We ran LDA+SOC on Ti3Mo2WSe12 [P-62m] (remark: doubtful: the average over energy may be far from the value at the Fermi level itself, and can even change the other way) and found that its density of states within about 0.4 eV of the Fermi energy is 0.337 states/eV per atom.

When a neutral V_Mg center in SrMgSe2 [No. 166] (biaxial ε∥ = -1.5% in (0001) ({111} in cubic indices), 28 atoms/cell, μi from the pure elements) is calculated with PET-OMat-S (machine-learned potential), the defect formation energy is 4.55 eV.

We ran TPSS on MgSiO3 (magnesium metasilicate) [No. 12] and found that its me* is 0.42 mₑ.

When Ba2SrTi3O9 [Pmm2] is calculated with PBE0, the calculated width of the largest electronic gap close to EF is 4.024 eV and the calculated E_gap (HOMO-LUMO) is 4.024 eV.

When a Bi_Sn center (site 2 of 2) in TiSn2S3Se3 [No. 156] (1 out of 8) is calculated with r2SCAN+D3(BJ) (remark: doubtful: it includes the strain energy of another functional's geometry), the energy of substitution is 1.40 eV.

When the (001) surface of ZrTiO4 (zirconium titanate) [No. 12] (film thickness 7.2 Å) is calculated with DFT (LDA), the E_vac − E_CBM is 3.40 eV.

We ran DFT-PBEsol on SiGeCO6 [No. 3] and found that its atomic volume is 12.2 A^3/atom.

When In3GaAs4 (alloy, F-43m) is measured, the band gap is 0.57 eV (13 K, photoluminescence). We ran r2SCAN+D3(BJ) on luzonite-type In3GaAs4 [No. 215] and found that its calculated bandgap is 0.25 eV.

When a neutral Te interstitial in MgCd3Se2Te2 [Pm] (32-atom cell, from the pure elements) is calculated with DFT-PBE (remark: doubtful: it includes the strain energy of another functional's geometry), the defect formation energy is 1.89 eV.

We ran AM05 on a neutral V_Si center (site 2 of 6) in Sn2Si3 [No. 160] (supercell of 30 atoms) and found that its density of states within about 0.4 eV of the Fermi energy is 0.206 states/eV per atom.

When MoRu3 [P63/mmc] is calculated with PET-MAD-S 1.6 (machine-learned potential), the atomic volume is 14.0 A^3/atom.

We ran DFT-PBEsol on the (11-20) surface of TiMoN2 [No. 187] (film thickness 7.1 Å) and found that its E_vac − EF is 4.08 eV.

Experiment gives GaS (P63/mmc) a band gap of 2.53 eV. When GaS [P-6m2] is calculated with HSE06@PBE, the calculated bandgap is 2.25 eV.

We ran PBE+D3(BJ) on a sheet of tetragonal BiOCl [P4/nmm] (2 layers) and found that its cleaving energy is 0.44 J/m^2.

When MgSnN2 (magnesium tin nitride) [No. 156] is calculated with vdW-DF2 (remark: doubtful: it includes the strain energy of another functional's geometry), the formation energy is -0.40 eV per atom.

When a P_N center (site 1 of 3) in Ti6CN5 [No. 2] (1 out of 10) is calculated with DFT-PBEsol, the density of states within about 0.4 eV of the Fermi energy is 0.395 states/eV per atom.

We ran PET-MAD-S 1.6 (machine-learned potential) on Pt2GeSi [No. 51] and found that its formation energy is -0.42 eV per atom.

When FeCoPt2 [No. 47] is calculated with DFT-PBE (remark: doubtful: the run may have ended in a false, metastable or unconverged electronic or spin state), the magnetization M is 0.54 μB/atom.

We ran DFT-PBEsol on CoNi3Si8 [No. 221] and found that its density of states within about 0.4 eV of the Fermi energy is 0.197 states/eV per atom.

We ran HSE06@PBE on SnGeSi2O8 [C2] and found that its calculated bandgap is 5.16 eV.

When the (11-20) surface of MgZn3O4 [No. 156] (film thickness 8.1 Å) is calculated with MACE-MPA-0 (machine-learned potential), the specific surface energy is 1.04 J/m^2.

When a nanosheet of Ga6SeS5 is calculated with PBE+D3(BJ) (remark: doubtful), the E_vac − E_CBM is 3.72 eV.

As measured, LiNbO3 (R3c) has a band gap of 4.0 eV (approximate value). We ran HSE06@PBE on trigonal lithium niobate and found that its calculated bandgap is 5.45 eV.

We ran PET-OMAD-S (machine-learned potential) on a neutral V_N center in Ga3AlN2As2 [No. 35] (pure-element reservoirs, 32-atom supercell) and found that its defect formation energy is 1.75 eV.